Calculated properties

1. wurtzite CdSe (P63mc), +2.4% biaxial strain in the (0001) plane, other dimensions held: r²SCAN (remark: without LO-TO splitting) highest optical phonon frequency at Γ 173 cm⁻¹
2. WMoN2 (No. 9), under biaxial strain of -3% in the (001) plane: r²SCAN volume per atom 9.8 Å3/atom
3. TaNbC (P2/m): PET-OMat-S (machine-learned potential) isotropic shear modulus μ (Hill approximation) 100.2 GPa, polycrystalline Young's modulus (Hill) 261.2 GPa
4. PbSrPt2O6 (No. 187): HSE06 calculated min. direct gap 2.868 eV
5. Hf2ZrN2 (R3m): RPBE (remark: doubtful: it includes the strain energy of another functional's geometry) formation energy -1.32 eV/atom
6. Mn2Ni (No. 139): r²SCAN (remark: not the ground state) total magnetic moment per atom 2.11 μ_B/atom
7. Bi7Sb (No. 160), +1% [0001] uniaxial strain: r²SCAN volume per atom 36.3 Å3/atom
8. W3MoFe8 (No. 156), under biaxial strain of +1% in the (10-10) plane: SevenNet-0 (machine-learned potential) volume per atom 12.3 Å3/atom
9. PbSnO2 (No. 119): PBE+D3(BJ) crystal density 7.869 g/cc, mean nearest-neighbour distance 2.240 Å, unit cell dimension a 7.849 Å, cell length c 9.807 Å
10. Ga3AlN4 (No. 215): vdW-DF volume per atom 11.9 Å3/atom
11. ScGaN2 (P3m1), +3% biaxial strain in the (11-20) plane: PBEsol (remark: without LO-TO splitting) highest optical phonon frequency at Γ 596 cm⁻¹
12. NbW2MoSe8 (No. 156): PBEsol DOS near E_F (about ±0.4 eV) 0.218 states/eV per atom
13. HZO (No. 65): SevenNet-l3i5+D3(BJ) (machine-learned potential) bulk elastic modulus 210 GPa
14. Ge2SSe3 (No. 156): PBE+D3(BJ) DOS near E_F (about ±0.2 eV) 0.214 states/eV per atom, isotropic shear modulus μ (Hill approximation) 20.31 GPa, polycrystalline Young's modulus (Hill) 51.87 GPa, c11 117.8 GPa, c12 44.83 GPa, c13 17.06 GPa
15. Fe2NF (No. 166): PBEsol formation energy -0.59 eV/atom
16. PdNi (No. 166), under biaxial strain of -1.5% in the (0001) plane: PBE unit cell dimension a 2.659 Å, cell length c 12.85 Å, crystal density 10.46 g/cc, mean nearest-neighbour distance 2.635 Å, shortest Pd–neighbor distance in the first coordination shell 2.635 Å, longest Pd bond length in the first coordination shell 2.659 Å
17. SrSi6N8 (No. 44), -4.5% [001] uniaxial strain: r²SCAN unit cell dimension a 7.954 Å, b lattice parameter 9.361 Å, cell length c 4.596 Å, crystal density 3.574 g/cc, mean nearest-neighbour distance 1.763 Å, shortest Si–neighbor distance in the first coordination shell 1.674 Å [experimental value: SrSi6N8 (Imm2): a = 7.855, b = 9.26, c = 4.801 Å (single crystal, single-crystal X-ray diffraction, on the paper's own axes)]
18. VPtSe4 (P-3m1): optB88-vdW calculated E_gap 0.00 eV
19. La3CoAl2O9 (No. 123): PBEsol total magnetic moment per atom 0.07 μ_B/atom
20. Bi3SbSe2Te4, nanosheet, under an in-plane biaxial strain of +1.5%: PBE0@PBE calculated min. direct gap 2.194 eV
21. B20 nickel monosilicide (No. 198): TPSS (remark: doubtful: it includes the strain energy of another functional's geometry) formation energy -0.46 eV/atom [experimental value: NiSi (Pnma): formation enthalpy -21.41 kcal/mol, or -0.4642 eV/atom (298 K)]
22. Sr2MgGe2O7 (P-421m), +1% uniaxial strain along [001]: r²SCAN calculated min. direct gap 4.401 eV
23. Ge3S2Se (No. 139): TPSS (remark: without LO-TO splitting) highest optical phonon frequency at Γ 187 cm⁻¹
24. ZrTi3Si4 (Cmc21): r2SCAN+rVV10 (remark: doubtful: it includes the strain energy of another functional's geometry) formation energy -0.83 eV/atom
25. Ta3Ga2 (No. 127): PW91 DOS near E_F (about ±0.2 eV) 0.326 states/eV per atom
26. cubic zinc telluride: PBE0@PBE calculated min. direct gap 2.975 eV [experimental value: band gap 2.26 eV (298 K)]
27. chalcopyrite cadmium silicon arsenide: MS2 conduction-band effective mass 0.08 m_e
28. IrNi3Si8 (No. 65): r²SCAN (remark: doubtful: it includes the strain energy of another functional's geometry) formation energy -0.40 eV/atom
29. lead metastannate (No. 99): LDA lowest ω_opt(Γ) (< 0 if imaginary) -63.57 cm⁻¹, one-third of the trace of the high-frequency dielectric tensor 5.844, direction-averaged n(0) 2.417, n_e − n_o -0.083
30. Ca2TiMnO6 (No. 225): PBEsol+U (remark: not the ground state; doubtful) hole effective mass (harmonic mean over directions) 1.070 m_e
31. C15 YIr2, under biaxial strain of -1.5% in the (001) plane: PBEsol (remark: without LO-TO splitting) highest optical phonon frequency at Γ 234 cm⁻¹
32. LiGaCl4 (C2/m), +1.5% uniaxial strain along [010]: PBE+D3(BJ) unit cell dimension a 11.84 Å, b lattice parameter 3.608 Å, cell length c 6.096 Å, crystal density 2.848 g/cc, mean nearest-neighbour distance 2.381 Å, shortest Ga–neighbor distance in the first coordination shell 2.287 Å